Calculated properties

Crystal	Space group	Case	Theory	Result	experiment
Nb2Ta2Co6AgIr	R3m, No. 160	(1+1) SL	MACE-MPA-0 (machine-learned potential)	elastic constant C44 71.02 GPa; Poisson's ratio (Hill average) 0.341; longitudinal speed of sound in a polycrystal 5.201 km/s; transverse speed of sound in a polycrystal 2.557 km/s; elastic Debye temperature 357.1 K	-
Mg2Ag3In	P-3m1, No. 164	-	MACE-MPA-0 (machine-learned potential)	elastic constant C44 15.52 GPa; Poisson's ratio (Hill average) 0.365; longitudinal speed of sound in a polycrystal 3.440 km/s; transverse speed of sound in a polycrystal 1.584 km/s; elastic Debye temperature 199.2 K	-
GdTi2Ir2	I4/mmm, No. 139	-	MACE-MPA-0 (machine-learned potential)	elastic constant C44 30.35 GPa; highest zone-centre vibration of the computed cell 285.4 cm⁻¹; Poisson's ratio (Hill average) 0.380; longitudinal speed of sound in a polycrystal 4.114 km/s; transverse speed of sound in a polycrystal 1.812 km/s; elastic Debye temperature 225.6 K	-
ordered InTe0.5Se0.5	R3m, No. 160	-	PET-OMat-S (machine-learned potential)	elastic constant C44 13.94 GPa; highest zone-centre vibration of the computed cell 139.7 cm⁻¹; Poisson's ratio (Hill average) 0.328; longitudinal speed of sound in a polycrystal 2.939 km/s; transverse speed of sound in a polycrystal 1.488 km/s; elastic Debye temperature 160.9 K	-
Sc4Au2TlCd	P4/mmm, No. 123	(1+1) SL	SevenNet-l3i5 (machine-learned potential)	elastic constant C44 25.80 GPa; Poisson's ratio (Hill average) 0.376; longitudinal speed of sound in a polycrystal 3.311 km/s; transverse speed of sound in a polycrystal 1.474 km/s; elastic Debye temperature 177.6 K	-
CaRu2SiGe	I4mm, No. 107	-	SevenNet-l3i5 (machine-learned potential)	elastic constant C44 34.20 GPa; highest zone-centre vibration of the computed cell 373.1 cm⁻¹; Poisson's ratio (Hill average) 0.329; longitudinal speed of sound in a polycrystal 5.262 km/s; transverse speed of sound in a polycrystal 2.659 km/s; elastic Debye temperature 339.5 K	-
Au2ZnGeTe4	I-4	-	PET-OMat-S (machine-learned potential)	elastic constant C44 24.02 GPa; highest zone-centre vibration of the computed cell 190.7 cm⁻¹; Poisson's ratio (Hill average) 0.325; longitudinal speed of sound in a polycrystal 3.118 km/s; transverse speed of sound in a polycrystal 1.586 km/s; elastic Debye temperature 168.5 K	-
MnNi4Cu3	P4/mmm, No. 123	-	PET-OMat-S (machine-learned potential)	elastic constant C44 110.9 GPa; highest zone-centre vibration of the computed cell 279.0 cm⁻¹; Poisson's ratio (Hill average) 0.266; longitudinal speed of sound in a polycrystal 4.983 km/s; transverse speed of sound in a polycrystal 2.812 km/s; elastic Debye temperature 414.8 K	-
Hf2NiCu3Al2	P3m1, No. 156	-	PET-OMat-S (machine-learned potential)	elastic constant C44 66.76 GPa; Poisson's ratio (Hill average) 0.281; longitudinal speed of sound in a polycrystal 4.974 km/s; transverse speed of sound in a polycrystal 2.748 km/s; elastic Debye temperature 369.6 K	-
ordered PtPdSi0.5Ge0.5	P4/nmm, No. 129	(2+2) SL	PET-OMat-S (machine-learned potential)	elastic constant C44 20.76 GPa; Poisson's ratio (Hill average) 0.399; longitudinal speed of sound in a polycrystal 4.163 km/s; transverse speed of sound in a polycrystal 1.710 km/s; elastic Debye temperature 229.7 K	-
Cr2Ga	I4/mmm, No. 139	-	DFT (PBEsol)	elastic constant C44 101.3 GPa; highest zone-centre vibration of the computed cell 367.3 cm⁻¹; Poisson's ratio (Hill average) 0.285; longitudinal speed of sound in a polycrystal 6.650 km/s; transverse speed of sound in a polycrystal 3.648 km/s; elastic Debye temperature 527.6 K	-
NiAs-type BaO	P63/mmc, No. 194	-	DFT-LDA	elastic constant C44 29.58 GPa; Poisson's ratio (Hill average) 0.331; longitudinal speed of sound in a polycrystal 4.388 km/s; transverse speed of sound in a polycrystal 2.206 km/s; elastic Debye temperature 274.9 K	BaO (Fm-3m): Poisson's ratio = 0.297 (isotropic average of measured elastic constants); BaO (rock salt, Fm-3m): longitudinal speed of sound = 4.489 km/s (280 K, adiabatic, Hill average of single-crystal constants, ultrasonic pulse), transverse speed of sound = 2.43 km/s (298 K, adiabatic, Hill average of single-crystal constants, ultrasonic pulse), Debye temperature = 291.6 K (298 K, from elastic constants, Hill average of single-crystal constants)
RhIn2	P4/mmm, No. 123	-	SevenNet-0 (machine-learned potential)	elastic constant C44 11.95 GPa; Poisson's ratio (Hill average) 0.407; longitudinal speed of sound in a polycrystal 3.680 km/s; transverse speed of sound in a polycrystal 1.459 km/s; elastic Debye temperature 176.3 K	-
ordered Ta0.5Nb1.5CoNi	I4mm, No. 107	(1+1) SL	SevenNet-l3i5 (machine-learned potential)	elastic constant C44 64.24 GPa; highest zone-centre vibration of the computed cell 267.1 cm⁻¹; Poisson's ratio (Hill average) 0.403; longitudinal speed of sound in a polycrystal 5.638 km/s; transverse speed of sound in a polycrystal 2.271 km/s; elastic Debye temperature 316.1 K	-
CaRhSi	P4/nmm, No. 129	-	PET-OMat-S (machine-learned potential)	elastic constant C44 39.88 GPa; Poisson's ratio (Hill average) 0.218; longitudinal speed of sound in a polycrystal 5.003 km/s; transverse speed of sound in a polycrystal 3.006 km/s; elastic Debye temperature 364.3 K	-
GeS2	I-42d, No. 122	-	DFT (PBEsol)	elastic constant C44 25.65 GPa; Poisson's ratio (Hill average) 0.231; longitudinal speed of sound in a polycrystal 3.541 km/s; transverse speed of sound in a polycrystal 2.096 km/s; elastic Debye temperature 241.8 K	GeS2 (amorphous): Debye temperature = 170 K (low-temperature limit)
Ti2CoAl2	I4mm	-	MACE-MPA-0 (machine-learned potential)	elastic constant C44 92.05 GPa; Poisson's ratio (Hill average) 0.284; longitudinal speed of sound in a polycrystal 7.011 km/s; transverse speed of sound in a polycrystal 3.849 km/s; elastic Debye temperature 520.9 K	-
SrInBi2	P4/mmm, No. 123	-	PET-MAD-S 1.6 (machine-learned potential)	elastic constant C44 17.89 GPa; Poisson's ratio (Hill average) 0.354; longitudinal speed of sound in a polycrystal 2.605 km/s; transverse speed of sound in a polycrystal 1.236 km/s; elastic Debye temperature 131.6 K	-